Formula, Space group, Functional, Result, measured
Al2Ge2O7, "C2/c, no. 15", "AMSET without the carriers' screening of phonons (r²SCAN's bands fitted to HSE06's, with spin-orbit coupling)", "relative contribution of polar optical phonons to electron scattering in the pure crystal at 900 K 99 %; n-type power factor anisotropy at 900 K (AMSET, best-axis peak over worst-axis value at the same doping) 1.2; peak n-type thermoelectric power factor S²σ at 900 K along the most favorable axis, from AMSET 2.4 μW/(cm K²); electrical conductivity at an electron concentration of 10¹⁹ cm⁻³ and 900 K (AMSET) 13 S/cm; electron drift mobility μ computed using AMSET at a carrier density of 10¹⁹ cm⁻³ and 900 K 8 cm² V⁻¹ s⁻¹", -
delafossite LaCuO2, R-3m, "a learned potential, harmonic, on a structure that the potential relaxed and DFT didn't", "MLIP-predicted lowest ω_opt(Γ) (< 0 if imaginary) 118 cm-1; highest Γ-point phonon frequency without LO-TO splitting (machine-learning potential) 655 cm-1; lowest cell-doubling zone-boundary phonon frequency (MLIP, imaginary modes shown as negative) 30 cm-1; imaginary soft-mode frequency from an ML potential (most negative value, 0 if none) 0 cm-1; phonon ω_max (MLIP) 719 cm-1; MLIP-predicted mean phonon wavenumber 277 cm-1", "highest zone-centre phonon = 652 cm⁻¹ (3-layer polytype, powder, Raman)"
SiTe3Tl3, "P-1, no. 2", r2SCAN meta-GGA, ε_elec from r2SCAN 11.25, -
CrCuO6Te, "P21, no. 4", r²SCAN+U, volume 10.5 Å³ per atom, -